* CrPS4 (C2/m), atomically thin sheet, layer count 2: HSE06 hybrid DFT calculated band gap Eg 2.10 eV; vs observed: bulk CrPS4 (C2/m): optical gap 1.4 eV (optical absorption edge)
* B6P (R-3m): r2SCAN+D4 calculated band gap Eg 2.69 eV; vs observed: band gap 3.4 eV (rhombohedral, 298 K, indirect)